DFT results

Within r2SCAN meta-GGA, Hf2Ti19Al39 in Pmmm, No. 47 is found to have a largest atomic moment of 0.49 μB, a magnetisation of 0.01 T, a size of the spin polarisation at Fermi level of 4 % and a lead of parallel spins over the best other order of 10 meV per magnetic atom.

W8Fe2Al in I4/mmm was studied in r2SCAN meta-GGA, where its largest atomic moment equals 2.57 μB, its magnetisation equals 0.00 T, its size of the spin polarisation at Fermi level equals 0.00 % and its lead of parallel spins over the best other order equals -207 meV per magnetic atom.

Within r²SCAN+U, elpasolite Rb2NaCrF6 (remark: the magnetic order is undecided) is found to have a largest atomic moment of 2.41 μB, a magnetisation of 0.24 T and a lead of parallel spins over the best other order of -0.2 meV per magnetic atom.

TiGe6NbMoF24 in C2/c, No. 15 was studied in r²SCAN+U+rVV10 (remark: the magnetic order is undecided), where its largest atomic moment equals 1.77 μB, its magnetisation equals 0.07 T and its lead of parallel spins over the best other order equals 0.0 meV per magnetic atom.

Within r2SCAN meta-GGA, Mn4VN5 in P6_3/mmc, No. 194 is found to have a largest atomic moment of 3.22 μB, a magnetisation of 0.00 T, a size of the spin polarisation at Fermi level of 0.00 % and a lead of parallel spins over the best other order of -111 meV per magnetic atom.

Within HSE06 hybrid DFT, Cu8Mo3O16(SO4) in Pm, No. 6 is found to have a largest atomic moment of 0.76 μB, a magnetisation of 0.05 T and a lead of parallel spins over the best other order of -3 meV per magnetic atom.

Y2Zr2N3 in R-3m, No. 166 was studied in r2SCAN meta-GGA, where its largest atomic moment equals 0.09 μB, its magnetisation equals 0.00 T, its size of the spin polarisation at Fermi level equals 0.00 % and its lead of parallel spins over the best other order equals -11 meV per magnetic atom.

Within HSE06 hybrid DFT, MnAl2Te4 in I-42m, No. 121 is found to have a largest atomic moment of 4.51 μB, a magnetisation of 0.00 T and a lead of parallel spins over the best other order of -3 meV per magnetic atom.

VCoAs in F-43m, No. 216 was studied in r2SCAN meta-GGA, where its largest atomic moment equals 1.28 μB, its magnetisation equals 0.28 T and its size of the spin polarisation at Fermi level equals 100 %.

Within r2SCAN meta-GGA, Ag21Cd3Si7BO32 in R3 (remark: the magnetic order is undecided) is found to have a largest atomic moment of 0.19 μB, a magnetisation of 0.08 T, a size of the spin polarisation at Fermi level of 51 % and a lead of parallel spins over the best other order of 2.4 meV per magnetic atom.

Co3Ni2Ga in C2/m, No. 12 was studied in r2SCAN meta-GGA, where its largest atomic moment equals 2.05 μB, its magnetisation equals 1.04 T, its size of the spin polarisation at Fermi level equals 65 % and its lead of parallel spins over the best other order equals 22 meV per magnetic atom.

Ti2IrAu2 in I4/mmm, No. 139 was studied in r2SCAN meta-GGA, where its largest atomic moment equals 0.50 μB, its magnetisation equals 0.00 T, its size of the spin polarisation at Fermi level equals 0.00 % and its lead of parallel spins over the best other order equals -18.5 meV per magnetic atom.

Within r2SCAN meta-GGA, CuB2O4 in P2_1/c, No. 14 is found to have a largest atomic moment of 0.71 μB, a magnetisation of 0.00 T and a lead of parallel spins over the best other order of -6.1 meV per magnetic atom.

Mg2Ir2Zn in Immm was studied in r2SCAN meta-GGA (remark: the magnetic order is undecided), where its largest atomic moment equals 0.24 μB, its magnetisation equals 0.00 T, its size of the spin polarisation at Fermi level equals 0.00 % and its lead of parallel spins over the best other order equals -3 meV per magnetic atom.

ScTe in P4_2/mcm, No. 132 was studied in r²SCAN+rVV10, where its largest atomic moment equals 0.25 μB, its magnetisation equals 0.00 T, its size of the spin polarisation at Fermi level equals 0.00 % and its lead of parallel spins over the best other order equals -8 meV per magnetic atom.

Within HSE06 hybrid DFT, Mg3MnO5 in C2/m, No. 12 is found to have a largest atomic moment of 2.64 μB, a magnetisation of 0.00 T and a lead of parallel spins over the best other order of -1 meV per magnetic atom.

Within r2SCAN meta-GGA, ScMn31Si8B12 in Pm, No. 6 (remark: the magnetic order is undecided) is found to have a largest atomic moment of 3.08 μB, a magnetisation of 1.73 T, a size of the spin polarisation at Fermi level of 14 % and a lead of parallel spins over the best other order of 2 meV per magnetic atom.

Within r2SCAN meta-GGA, Ta4Rh7Pt9 in P4/mmm (remark: the magnetic order is undecided) is found to have a largest atomic moment of 0.17 μB, a magnetisation of 0.02 T, a size of the spin polarisation at Fermi level of 5 % and a lead of parallel spins over the best other order of 1 meV per magnetic atom.

Within r²SCAN+U, LiY7Cu15TaO32 in P1, No. 1 (remark: the magnetic order is undecided) is found to have a largest atomic moment of 0.64 μB, a magnetisation of 0.16 T and a lead of parallel spins over the best other order of 0.0 meV per magnetic atom.

Fe2VSi in Fm-3m, No. 225 was studied in r2SCAN meta-GGA, where its largest atomic moment equals 1.45 μB, its magnetisation equals 0.00 T and its size of the spin polarisation at Fermi level equals 0.00 %.

Fe3NiPt2 in C2/m was studied in r2SCAN meta-GGA, where its largest atomic moment equals 3.18 μB, its magnetisation equals 1.55 T, its size of the spin polarisation at Fermi level equals 51 % and its lead of parallel spins over the best other order equals 48 meV per magnetic atom.

Within GGA-PBEsol, BiCu2O4 in I4_1/a, No. 88 (remark: the magnetic order is undecided) is found to have a largest atomic moment of 0.11 μB, a magnetisation of 0.06 T, a size of the spin polarisation at Fermi level of 43 % and a lead of parallel spins over the best other order of 2 meV per magnetic atom.

Within r2SCAN meta-GGA, BaNbF6 in R-3, No. 148 (remark: the magnetic order is undecided) is found to have a largest atomic moment of 0.48 μB, a magnetisation of 0.10 T and a lead of parallel spins over the best other order of 0.0 meV per magnetic atom.

BaScGe in P4/nmm, No. 129 was studied in r2SCAN meta-GGA, where its largest atomic moment equals 0.33 μB, its magnetisation equals 0.11 T, its size of the spin polarisation at Fermi level equals 24 % and its lead of parallel spins over the best other order equals 20 meV per magnetic atom.

Cu16PtSi7O24 in Pm, No. 6 was studied in B3LYP (remark: the magnetic order is undecided), where its largest atomic moment equals 0.44 μB and its magnetisation equals 0.03 T.

TiWO4 in Cmmm was studied in r²SCAN+U, where its largest atomic moment equals 0.88 μB, its magnetisation equals 0.00 T and its lead of parallel spins over the best other order equals -88 meV per magnetic atom.

Within r²SCAN+U, calcite-type CrBO3 (remark: the magnetic order is undecided) is found to have a largest atomic moment of 2.49 μB, a magnetisation of 0.81 T and a lead of parallel spins over the best other order of 0.0 meV per magnetic atom.

Within r2SCAN meta-GGA, Fe3AlSi2P in Pmma, No. 51 (remark: the magnetic order is undecided) is found to have a largest atomic moment of 0.21 μB, a magnetisation of 0.00 T, a size of the spin polarisation at Fermi level of 0.00 % and a lead of parallel spins over the best other order of 0.0 meV per magnetic atom.

Bi2Fe4O9 in Pbam, No. 55 was studied in r²SCAN+U, where its largest atomic moment equals 3.95 μB, its magnetisation equals 0.00 T and its lead of parallel spins over the best other order equals -191 meV per magnetic atom. Measurements on it find an ordered moment of 3.52 μB (single crystal, for Fe, 15 K, single-crystal neutron diffraction).

Within r²SCAN+U, Ni3TeO6-type Mn2ScSbO6 is found to have a largest atomic moment of 4.18 μB, a magnetisation of 0.00 T and a lead of parallel spins over the best other order of -16.5 meV per magnetic atom. In experiments on Mn2ScSbO6 (R3), the ordered moment is 4.62 μB (for Mn, 4 K, neutron powder diffraction).

Within r²SCAN+rVV10, Bi31MoAs16S31Cl in Pm, No. 6 (remark: the magnetic order is undecided) is found to have a largest atomic moment of 2.43 μB, a magnetisation of 0.02 T and a lead of parallel spins over the best other order of -1 meV per magnetic atom.

Ba3CuV4(PO4)8 in P1, No. 1 was studied in r²SCAN+U (remark: the magnetic order is undecided), where its largest atomic moment equals 0.82 μB, its magnetisation equals 0.05 T and its lead of parallel spins over the best other order equals -5 meV per magnetic atom.